As measured, CsBr (CsCl type, Pm-3m) has a band gap of 7.3 eV (mostly low-temperature values). With r2SCAN+D3(BJ), we obtain for cubic CsBr (F-43m, No. 216) a calculated smallest valence-to-conduction band gap at the same k-point of 4.776 eV.
With PBE0@PBE, we obtain for monoclinic GeSi₂N₄ (P2₁/m, No. 11) ([001] axis strained uniaxially by +2.4%) a calculated smallest valence-to-conduction band gap at the same k-point of 5.624 eV.
With HSE06@PBE, we obtain for trigonal AlBN₂ (P3m1, No. 156) (-0.8% isotropic strain within the (0001) plane) a calculated smallest valence-to-conduction band gap at the same k-point of 6.587 eV.
With GW (G₀W₀@LDA), we obtain for cubic perovskite RbZnF₃ (Pm-3m, No. 221) (+2% isotropic strain within the (110) plane) a calculated smallest valence-to-conduction band gap at the same k-point of 8.515 eV.
Calculations on cubic KNbCl₆ (F-43m, No. 216) (ε_biax = +2.4% in the (001) plane, all other strains zero) with PBE+D3(BJ) yield a calculated smallest valence-to-conduction band gap at the same k-point of 2.112 eV.
With HSE06@PBE, we obtain for orthorhombic BaSrHf₂O₆ (Pmm2, No. 25) (+3% isotropic strain within the (100) plane) a calculated smallest valence-to-conduction band gap at the same k-point of 5.667 eV.
With PBE0@PBE, we obtain for monoclinic Mg₂In₂O₅ (C2/m, No. 12) a calculated smallest valence-to-conduction band gap at the same k-point of 4.072 eV.
Calculations on orthorhombic CdZnMn₄O₈ (F222, No. 22) with RPBE yield a calculated smallest valence-to-conduction band gap at the same k-point of 0.975 eV.
Calculations on a two-dimensional crystal of In₂Se₃ with HSE06@PBE yield a calculated smallest valence-to-conduction band gap at the same k-point of 1.233 eV.
With PBE0, we obtain for tetragonal Al₃PAs₂ (I-4m2, No. 119) a calculated smallest valence-to-conduction band gap at the same k-point of 3.237 eV.
Calculations on TaNbV2O10 (P4) (+2.25% shear strain between [100] and [001]) with DFT-PBE yield a calculated smallest valence-to-conduction band gap at the same k-point of 1.769 eV.
Experimentally, HfO2 (monoclinic, P21/c) at ambient pressure has a smallest direct gap of 5.61 eV (powder, 300 K, diffuse reflectance). With HSE06@PBE, we obtain for rutile HfO₂ (P4₂/mnm, No. 136) (at a pressure of 12 GPa) a calculated smallest valence-to-conduction band gap at the same k-point of 5.910 eV.